Au1 Pd1 Sn8 [C222] / PET-OMat-S (machine-learned potential) / E_f -0.17 eV per atom
Mg3 Se1 Te2 [P3m1] / GGA-PBE / total (electronic + ionic) dielectric constant 7.9
Ge2 Se1 Te1 [Pmc21] / vdW-DF-C09 / m_h* (harmonic average over directions) 0.279 m_0
S1 Se1 Te2 Zn4 [Cm] / PET-MAD-S 1.6 (machine-learned potential) / E_f -0.72 eV per atom
As1 B3 P1 Sb1 [P3m1] / PET-OMAD-S (machine-learned potential) / C44 84.35 GPa / Poisson's ratio (Hill) 0.210 / H_V (empirical estimate) 14.19 GPa / longitudinal acoustic velocity (polycrystalline average) 7.120 km/s / shear sound speed (polycrystalline) 4.315 km/s / Debye temperature derived from elastic moduli 585.5 K
gupeiite (Fe3Si) / LDA / net spin moment 1.20 μ_B/atom [measured: saturation moment per atom = 1.2 μB (saturation magnetization)]
Mo1 N2 Nb1 [Pmm2], biaxial ε_∥ = -2.4%, (001) plane / GGA-PBEsol / longest N bond length in the first coordination shell 2.182 Å / relative change in the (001) interplanar spacing 1.533 %
Ge1 O4 Sn1 [P21/c], ε_biax = +1% in the (001) plane, all other strains zero / PET-MAD-S 1.6 (machine-learned potential) / energy relative to the unstrained structure 3.063 meV per atom / mean in-plane stress (negative in compression) 4.487 GPa